YSc2AlN4 [P2/m, #10] by PET-OMAD-S (machine-learned potential) → formation energy -1.69 eV per atom
Hf2ZrVTe8 [P-3m1, #164] by LDA (remark: doubtful: it includes the strain energy of another functional's geometry) → formation energy -0.68 eV per atom
ordered Hf0.5Zr0.5O2 [P2_1/c, #14] by r2SCAN → formation energy -3.82 eV per atom
Mo2RhNiAl4 [R-3m, #166] by r2SCAN → formation energy -0.33 eV per atom
WHfCSi [R3m] by PBEsol → formation energy -0.37 eV per atom
CaInAs [P-62m] by MS2 (remark: doubtful: it includes the strain energy of another functional's geometry) → formation energy -0.57 eV per atom
brucite-type H2CdO2 by SevenNet-0+D3(BJ) (machine-learned potential) → formation energy -1.11 eV per atom [experimental value: formation enthalpy = -561 kJ/mol, or -1.16 eV/atom (hexagonal, 298 K)]
Ba2HfPbO6 [I4/m, #87] by SevenNet-l3i5 (machine-learned potential) → formation energy -2.55 eV per atom
Lu3ScAg4 [Im-3m] by PET-MAD-S 1.6 (machine-learned potential) → formation energy -0.31 eV per atom
InSc2BN4 [I-4m2, #119] by MACE-MPA-0 (machine-learned potential) → formation energy -0.51 eV per atom
NbWCN [Pmn2_1, #31] by LDA → formation energy -0.80 eV per atom
GeTiO4 [Cmmm, #65] by SCAN → formation energy -2.62 eV per atom
Hf3ZrNb2N6 [P3m1] by LAK (remark: doubtful: it includes the strain energy of another functional's geometry) → formation energy -1.51 eV per atom
magnesium aluminum hydride [P-3m1, #164] by r2SCAN+rVV10 (remark: doubtful: it includes the strain energy of another functional's geometry) → formation energy -0.08 eV per atom [experimental value: formation enthalpy = -80.33 kJ/mol (powder, Calvet microcalorimetry)]
Sr5V5Si6 [Cm, #8] by PBE (remark: doubtful: it includes the strain energy of another functional's geometry) → formation energy -0.03 eV per atom
beta-Fe2PO5 by PBE (remark: doubtful: it includes the strain energy of another functional's geometry) → formation energy -1.67 eV per atom